Task: estimate the r2SCAN meta-GGA result for CdSn3Se4 [R-3m].
Answer: cell volume per atom 26 Å^3/atom

Task: estimate the DFT (PBEsol) result for Pd4Mn5 [Immm] (remark: not the ground state).
Answer: cell volume per atom 14 Å^3/atom

Q: What does r2SCAN meta-GGA give for Pt3AgIn2 [P4/mmm]?
A: The cell volume per atom is 17 Å^3/atom.

Task: estimate the SOGGA result for Ti6In2N [P-3m1] (at p = 4.5 GPa).
Answer: cell volume per atom 15 Å^3/atom

Q: What does PET-OMAD-S (machine-learned potential) give for Cd3Mg3S2Se4 [P3m1] (-1% strain applied along the [11-20] axis)?
A: The cell volume per atom is 26 Å^3/atom.

Q: What does r2SCAN meta-GGA give for CsZn4P2As [P4/mmm]?
A: The cell volume per atom is 22 Å^3/atom.

Q: What does BEEF-vdW give for KNaPH [P3m1] (+3% strain applied along the [11-20] axis)?
A: The cell volume per atom is 25 Å^3/atom.

Task: estimate the rev-vdW-DF2 result for As4S3Te3 [Cm].
Answer: cell volume per atom 25 Å^3/atom

In the lab, KYbS2 (R-3m) shows a volume of 24.70 Å³/atom (301 K, diffraction).
Task: estimate the DFT (PBEsol) result for KYbS2 [P6_3/mmc].
Answer: cell volume per atom 24 Å^3/atom

Task: estimate the PET-OMat-S (machine-learned potential) result for RhCu3Ag2 [Amm2].
Answer: cell volume per atom 14 Å^3/atom

Task: estimate the SevenNet-0 (machine-learned potential) result for WAs [Cmcm] (remark: doubtful: it relaxed to a cell whose proportions differ from the given one's by over 8%).
Answer: cell volume per atom 16 Å^3/atom

Task: estimate the DFT (PBEsol) result for Ti4CdAg [Pmmn].
Answer: cell volume per atom 17 Å^3/atom